| crystal | symmetry | system | functional | remark | result |
|---|---|---|---|---|---|
| TlMgAs | No. 166 | - | rev-vdW-DF2 | - | volume per atom 27.1 A^3/atom |
| Sr10As2Se7 | P-1 | (001) surface | DFT (r2SCAN) | may be polar | surface formation energy 0.76 J m-2 |
| V2TeO7 | No. 19 | - | hybrid DFT (HSE06) | - | calculated electronic band gap 3.88 eV |
| zinc tetrafluoroberyllate | No. 62 | - | a hybrid's calculation of manganese's light (HSE06 ΔSCF on r2SCAN+U's structure, scaled to measurement) | - | Mn²⁺ emission energy 2.06 eV |
| NaScTi2Se2S4 | C2/m | - | r2SCAN+rVV10 | - | calculated electronic band gap 0.56 eV |
| InLa3O6 | No. 36 | - | DFT (r2SCAN) | - | high-frequency relative permittivity 4.21; lowest optical phonon frequency ω_opt(Γ) 57 1/cm; highest phonon frequency at Γ with the non-analytical term correction 610 1/cm |
| Zr2RbN3 | No. 164 | - | r2SCANh | - | calculated electronic band gap 2.50 eV |
| NiZr3 | No. 63 | - | DFT (r2SCAN) | - | G-modulus 36 GPa; Young's modulus (Y) 96 GPa |
| Mo3Ge2Si4 | No. 129 | - | DFT (r2SCAN) | - | volume per atom 14.8 A^3/atom |
| RhGa3O6 | No. 14 | - | DFT (r2SCAN) | - | G-modulus 77 GPa; Young's modulus (Y) 202 GPa |
| Al2GaIr4KGe(001) surface | No. 129 | - | r2SCAN+rVV10 | - | surface formation energy 0.18 J m-2 |
| FeNbO4 | I41md | - | r2SCAN+U | - | bulk modulus K 212 GPa |
| Zr2Rb3I7 | No. 2 | - | r2SCAN+rVV10 | - | E_form -1.35 eV per atom |
| Li5ScS4 | Pmmn | - | DFT (r2SCAN) | - | density ρ 1.80 g/cm^3; energy relative to competing phases 86 meV/atom; atomisation energy per atom 4.00 eV per atom |
| Sn3GaNi4TaHf3 | No. 111 | - | DFT (r2SCAN) | - | E_form -0.57 eV per atom |
| potassium tetrafluoroberyllate | No. 62 | - | DFT (r2SCAN) | - | G-modulus 19 GPa; Young's modulus (Y) 48 GPa |